Computed values

r²SCAN0 gives NaPF6 [Ia-3] a calculated smallest direct gap of 11.47 eV, a theoretical density of 3.08 g/cc and an E_hull (compound itself excluded from the hull) of 22 meV per atom. Experimentally, NaPF6 (Fm-3m) has a density of 2.369 g/cm³ (298 K).
r²SCAN+rVV10 gives LiMo2O4 [P-1] a formation energy of -2.11 eV per atom.
r²SCAN+rVV10 predicts that CdZnCl4 [C2/m] has a formation energy of -1.41 eV per atom.
r2SCAN predicts that EuTiO3 [Pm-3m] has a formation energy of -3.45 eV per atom.
RPBE predicts that LiBiSe2 [P-3m1] (compare: structure) has a volume V from the Hammer–Hansen–Nørskov functional (RPBE) of 25.78 Å³ per atom and an energy of formation E_f at the RPBE level of -0.651 eV per atom.
r2SCAN gives Zr8O [Fm-3m] a magnetic moment per atom of 0.00 μB per atom.
r2SCAN predicts that NaLi2FeAs2 [I-42d] has a highest magnetic moment on any atom of 3.36 Bohr magnetons, a μ_0M of 0.00 T and a magnetic energy difference ΔE = E_other − E_FM (lowest-energy other order) of -485 meV per magnetic atom.
r²SCAN+rVV10 predicts that AgBiCl4 [I41/a] has a formation energy of -1.01 eV per atom.
r2SCAN gives Fe3Cr8S16 [P-4m2] a formation energy of -0.93 eV per atom.
r²SCAN+U predicts that SrFe2O4 [Cmmm] has a highest magnetic moment on any atom of 3.74 Bohr magnetons, a μ_0M of 0.00 T and a magnetic energy difference ΔE = E_other − E_FM (lowest-energy other order) of -231 meV per magnetic atom.
r²SCAN+U predicts that NaMnFeO4 [Cmc21] has a magnetic moment per atom of 0.00 μB per atom.
r2SCAN gives V-phase Ti4Ni4Si7 a magnetic moment per atom of 0.00 μB per atom.
r²SCAN+rVV10 predicts that NaLi2Zn3P3 [R3m] (no spin) has a calculated smallest direct gap of 1.55 eV.
HSEsol predicts that CaThTe2 [R3m] has a calculated smallest direct gap of 0.68 eV, a theoretical density of 7.17 g/cc and an E_hull (compound itself excluded from the hull) of 74 meV per atom.
HSEsol gives Ge3Te2S4 [Fdd2] a magnetic moment per atom of 0.00 μB per atom.
PBE predicts that NbMoN [P4/nmm] has a magnetic moment per atom of 0.00 μB per atom.
G₀W₀@r²SCAN gives KGeCl3 [P21/m] (gap: G0W0, wavelength: 589, thickness: 500) a calculated G0W0 band gap to which the spectrum is shifted of 6.01 eV.
r²SCAN+rVV10 predicts that PaOBrF2 [Pnma] has an average volume per atom of 17.1 Å³ per atom.
r²SCAN+U gives CuCrF6 [P312] a highest magnetic moment on any atom of 2.19 Bohr magnetons, a μ_0M of 0.14 T and a magnetic energy difference ΔE = E_other − E_FM (lowest-energy other order) of -145 meV per magnetic atom.
PBE gives TlAlO2 [Fd-3m] a theoretical density of 6.62 g/cc, an E_hull (compound itself excluded from the hull) of 29 meV per atom and a cohesive energy of the solid of 4.98 eV per atom.
r²SCAN+U gives Cs3CoFeO5 [Ama2] a formation energy of -1.50 eV per atom.
r2SCAN gives CsSrTaO4 [P4/nmm] a theoretical density of 6.67 g/cc, an E_hull (compound itself excluded from the hull) of 11 meV per atom and a cohesive energy of the solid of 6.08 eV per atom.
r2SCAN gives Cr2F5 [P-1] a highest magnetic moment on any atom of 2.98 Bohr magnetons, a μ_0M of 0.96 T and a magnetic energy difference ΔE = E_other − E_FM (lowest-energy other order) of 9 meV per magnetic atom. When Cr2F5 (C2/c) is measured, the ordered moment is 3.59 μB (for Cr, the larger of two sites', assigned to Cr²⁺, at 2 K, by neutron diffraction, on a powder).
HSE06 predicts that La3TiSb5 [P63/mcm] has a calculated energy gap of 0.00 eV.